Compound & Space group & lab value & Theory & V/N [Å3/atom] \\
\hline
orthorhombic Li4Ra3As4 & No. 71 & - & r2SCAN+rVV10 & 25.7 \\
La3Pt13B2 & P6/mmm & - & r²SCAN & 17.4 \\
tetragonal Ca2Sc4As3O2 & No. 139 & - & r²SCAN & 18.8 \\
monoclinic Cs2Bi2PaTe6 & No. 12 & - & r2SCAN+rVV10 & 43.3 \\
tetragonal Ba5Pt2Ge & No. 140 & - & r²SCAN & 35.0 \\
HfPdPt & P-3m1 & - & r²SCAN & 17.1 \\
tetragonal LaYInAl & No. 99 & - & r²SCAN & 27.1 \\
tetragonal CeMg2Ag4 & No. 139 & - & r²SCAN & 20.6 \\
Sc5Mg & Cm & - & r²SCAN & 24.6 \\
monoclinic Cs8In2O7 & No. 14 & - & r2SCAN+rVV10 & 25.7 \\
tetragonal SrAu2In2 & No. 139 & SrAu2In2 (Pnma): volume = 24.10 Å³/atom (273 K, diffraction) & r²SCAN & 24.9 \\
rhombohedral Ba4Sr & No. 166 & - & r²SCAN & 65.5 \\
monoclinic (H3O)(H2)Cl·2H2O & No. 9 & - & r2SCAN+rVV10 & 9.8 \\
monoclinic MnFeCl6 & No. 12 & - & r2SCAN+U+rVV10 & 22.3 \\
trigonal K3Tl(SeO3)2 & No. 147 & - & r²SCAN & 19.4 \\
orthorhombic RbKAs3 & No. 69 & - & r2SCAN+rVV10 & 32.7 \\
Ba2ZnN & Pnma & - & r2SCAN+rVV10 & 28.9 \\
rhombohedral Tl2BaCaI6 & No. 146 & - & r2SCAN+rVV10 & 46.5 \\
orthorhombic Ti3Si & No. 63 & - & r²SCAN & 15.6 \\
rhombohedral Ti4C3 & No. 166 & - & r²SCAN & 11.5 \\
TaIr2 & Cmmm & - & r²SCAN & 15.2 \\
monoclinic Sr2Cu2Au & No. 12 & - & r²SCAN & 25.6 \\
Nb3Fe2 & P4/mmm & - & r²SCAN & 15.4 \\
orthorhombic Sc6Ru5Cu & No. 71 & - & r²SCAN & 16.4 \\
orthorhombic Cs2Li2ZrTe4 & No. 21 & - & r2SCAN+rVV10 & 37.3 \\
hexagonal MgZr5Sb3 & No. 193 & - & r²SCAN & 21.6 \\
orthorhombic Th2NiB10 & No. 55 & volume = 10.15 Å³/atom (diffraction) & r²SCAN & 10.2 \\
C16H12CoN2O6 & P21/c & - & r2SCAN+rVV10 & 9.8 \\
cubic HfZr6Zn & No. 200 & - & r²SCAN & 21.9 \\
orthorhombic Zr6CI14 & No. 64 & - & r2SCAN+rVV10 & 34.6 \\
orthorhombic Na4CaH6 & No. 63 & - & r²SCAN & 13.6 \\
orthorhombic K2UAsS5 & No. 36 & - & r2SCAN+rVV10 & 27.3 \\